Simulation summary

CdSnMg2S4 (C2/m, #12), cell parameters taken from Mg2SnCdSe4 by B3LYP -> computed bandgap energy 1.96 eV
Cd3SSe2 (P3m1), +3.6% uniaxial strain along [0001] by PBE0@PBE -> computed bandgap energy 2.01 eV
WP2 (Cmc21), +4.5% shear strain between [001] and [100] by rSCAN -> computed bandgap energy 0.00 eV; vs experiment: unstrained WP2 (Cmc21): band gap = 0 eV (a metal, no gap)
Pt8Co2Mn (C2/m, #12) by vdW-DF-cx -> computed bandgap energy 0.00 eV
AlGa2P3 (Cm, #8), 2 GPa by WC -> computed bandgap energy 1.40 eV
Cu3RuMg4 (P4/mmm, #123) by HSE06 -> computed bandgap energy 0.00 eV
PdSBr (C2/m, #12), (001) plane strained biaxially by +1.5% by HSE06 -> computed bandgap energy 1.41 eV
Cd5SnSeTe5 (Pm, #6) by HSE06 -> computed bandgap energy 0.81 eV
Co2ZrGe3 (I4/mmm, #139), (001) plane strained biaxially by -2% by r2SCAN -> computed bandgap energy 0.00 eV
RhSbS (Pmn21, #31), -0.75% uniaxial deformation along [100] by HSE06 -> computed bandgap energy 0.55 eV
AuNi (R-3m, #166) by LDA -> computed bandgap energy 0.00 eV
Zn2Mo (Cmcm, #63) by PBEsol+DMFT -> computed bandgap energy 0.00 eV
MnIrPt6 (I4/mmm) by HSE06 -> computed bandgap energy 0.00 eV
Hg2ZrSb (I-4m2, #119) by HSE06 -> computed bandgap energy 0.00 eV
ZnHgSeTe (P-4m2, #115) by LAK -> computed bandgap energy 0.46 eV
La2GdO4Cl (P4/mmm, #123) by PBEsol+SOC -> computed bandgap energy 2.12 eV